| Compound | Symmetry | System | experiment | Functional | Remark | Result |
|---|---|---|---|---|---|---|
| Pd11Mn | Immm | collinear AFM, moments changing sign from one (110) plane to the next | - | r2SCAN | - | DOS within ~0.4 eV of E_F 1.335 states/eV per atom; highest spin moment of any atom 4.122 μ_B |
| InHgCsCl6 | P312 | - | - | PET-OMat-S (machine-learned potential) | without LO-TO splitting | highest optical phonon frequency at Γ 246 1/cm |
| CoNbGe | Pnma | - | - | r2SCAN | - | DOS within ~0.4 eV of E_F 0.540 states/eV per atom |
| Pd6IrCr | P4/mmm | - | - | PET-OMat-S (machine-learned potential) | - | bulk modulus 115 GPa |
| Mg3AgFe2 | P4/mmm | - | - | PBEsol | - | C13 64.56 GPa; C33 112.8 GPa; C44 67.89 GPa; highest spin moment of any atom 2.414 μ_B; Poisson's ratio (Hill) 0.267; isotropic aggregate V_P 5.248 km/s |
| RuY | Pm-3m | -1.5% [111] uniaxial strain | - | PBEsol | - | cell volume per atom 19 Å³/atom |
| Ir6Ge2Si | P-62m | - | - | PBEsol | - | theoretical energy band gap 0.0 eV |
| Co2S | Cmcm | - | - | LDA | doubtful: it includes the strain energy of another functional's geometry | E_f -0.3 eV per atom |
| Cu3Pt2Co2 | C2/m | - | - | PBEsol | - | DOS within ~0.2 eV of E_F 0.994 states/eV per atom; spin polarization around the Fermi energy -60.35 %; Hill shear modulus 76.14 GPa; VRH-averaged elastic modulus E 203.5 GPa; highest spin moment of any atom 1.690 μ_B; Poisson's ratio (Hill) 0.336 |
| MgCu2O3 | Pmmn | +0.5% uniaxial strain along [100] | unstrained MgCu2O3 (Pmmn): volume = 9.94 Å³/atom (diffraction) | PET-OMAD-S (machine-learned potential) | - | cell volume per atom 10 Å³/atom |
| 4H-Ag | - | -2% [11-20] uniaxial strain | - | GFN1-xTB (tight binding) | - | E(ε) − E(0) 2.595 meV atom⁻¹; uniaxial stress (tension positive) -2.266 GPa |
| Hf2CN4 | P-3m1 | - | - | HSE06 | - | theoretical E_g (direct) 3.837 eV; direction-averaged hole mass m_h (harmonic mean) 1.288 m0 |
| Ga2In2P3As | Pm | biaxially strained by +1.5% in the (001) plane, cell otherwise fixed | - | HSE06@PBE | - | theoretical energy band gap 0.8 eV |
| Sn3HgPb2S6 | C2/m | - | - | r2SCAN | - | direction-averaged hole mass m_h (harmonic mean) 0.736 m0; median ħω of optical transitions 3.223 eV |
| NbScF8 | Amm2 | - | - | HSE06 | - | theoretical E_g (direct) 6.137 eV |
| Co5PtCu | I4mm | +1.5% shear strain between [110] and [001] | - | HSE12 | doubtful: the cells may be in different spin or electronic states, so their differences needn't come from the stated change | total magnetic moment per atom 1.4 μ_B/atom |